First-principles data

1. alumotantite (AlTaO4), +1.6% biaxial strain in (010), no Poisson relaxation: DFT (PBEsol) E_strained − E_unstrained 8.986 meV atom⁻¹, average in-plane stress (tensile positive) 8.669 GPa
2. TiZrSe2Te2, freestanding sheet: DFT (PBE) (remark: doubtful) DOS near EF (about ±0.2 eV) 0.271 states/eV per atom
3. Nb3MoS5Se3 (space group Cm, #8): PBE+D3(BJ) formation energy from the elements -0.99 eV atom⁻¹
4. ScInO3 (space group Cm, #8): HSE06 hybrid DFT computed smallest direct gap 3.865 eV
5. Ag5CuSn2 (space group Pmm2, #25): rSCAN (remark: doubtful: it includes the strain energy of another functional's geometry) formation energy from the elements 0.06 eV atom⁻¹
6. TaMo7 (space group P2/m, #10): EAM (force field) (remark: without LO-TO splitting) highest-frequency Γ mode without LO–TO splitting 282 cm-1
7. Ca2TiSnO6 (space group R3m, #160): HSE06 hybrid DFT computed band gap 4.60 eV
8. TaWMo2 (space group P2/m, #10), (001) biaxial strain, ε = -1%: revPBE volume 16.4 Å³/atom
9. SnS2, sheet, +3% biaxial strain in its plane: PBE+D3(BJ) E_vac − E_VBM 6.97 eV
10. ordered ZnS0.5Se0.5 (space group R3m, #160), at 3 GPa: DFT (PBE) static εr 9.5
11. NbMoN2 (space group P-6m2): DFT (PBE) volume 10.5 Å³/atom
12. Ag2In2SSe3 (space group C2, #5), -1.5% [100] uniaxial strain: DFT (PBE) volume 28.6 Å³/atom
13. ordered Al1.5Ga0.5O3 (space group R-3, #148), +2% biaxial strain in (0001), no Poisson relaxation: HSE06@PBE computed smallest direct gap 6.116 eV; vs expt.: Al1.5Ga0.5O3 (alloy, R-3c): band gap 7.88 eV (film, XPS energy-loss onset)
14. SrCaTa2O6 (space group I-42m, #121): r2SCAN meta-GGA (remark: doubtful: it includes the strain energy of another functional's geometry) formation energy from the elements -3.11 eV atom⁻¹
15. FeNiB (space group Ima2, #46), -2.4% [010] uniaxial strain: DFT (PBEsol) volume 8.5 Å³/atom
16. Al2NP (space group P3m1), +1% biaxial strain in the (0001) plane: DFT-LDA E_strained − E_unstrained 1.892 meV atom⁻¹, average in-plane stress (tensile positive) 2.286 GPa